DFT results

Compound	Space group	Case	Theory	Remark	Theoretical band gap [eV]	experiment
GaAl2Sb2As	Imm2, #44	(100) surface, slab thickness = 4.3 Å	HSE06@PBE	-	2.2	-
zabuyelite (Li2CO3)	-	-	PBEsol	-	5.0	optical gap = 7.5 eV (roughly, between 7.1 and 7.6 eV by the onset's assumed shape, at 295 K, by reflection electron energy loss spectroscopy)
AgCu2Cl3	I-4m2	-	HSE06	-	2.1	-
SnGeS2Se2	Pm	sheet, 2 layers	vdW-DF-C09	-	0.3	-
Ta2O5	Pmmn, #59	(010) surface, slab thickness = 13.1 Å	PBE	-	1.0	bulk Ta2O5 (phase not stated): band gap = 4.2 eV (300 K)
GeSb2Te4	R3m, #160	free-standing 2D crystal, number of layers: 1	LDA	-	0.3	-
ordered Ba0.5Ca0.5TiO3	I-42m, #121	-	HSE06	-	3.5	-
SnGe2Se2Te	P3m1, #156	(11-20) surface, slab thickness = 8.3 Å	HSEsol	-	1.2	-
NbP	I4_1md, #109	(110) surface, slab thickness = 8.3 Å	PBEsol	-	0.0	bulk NbP (I41md): band gap = 0 eV (a metal, no gap)
Ge4SSeTe2	Pm	sheet, 2 layers	HSE06@PBE	-	0.7	-
ordered Hf0.5Zr0.25Ti0.25O2	P1, #1	-	optB88-vdW	-	2.9	-
InSbTe2Se	-	free-standing 2D crystal	HSE06	doubtful: the step to a band edge, which was taken from another method's bands, may not hold here	0.2	-
Co2CuAuIn3Al3	Pm, #6	-	LAK	-	0.0	-
c-BP	-	(110) surface, slab thickness = 20.8 Å	AM05	-	0.3	bulk BP (adamantine, F-43m): band gap = 2.0 eV (300 K)
PtNi2	P2_1/m, #11	(010) surface, slab thickness = 5.3 Å	PBE	-	0.0	-
sphalerite-type CdTe	-	-	PBEsol	-	0.6	band gap = 1.5 eV (sphalerite, at Γ)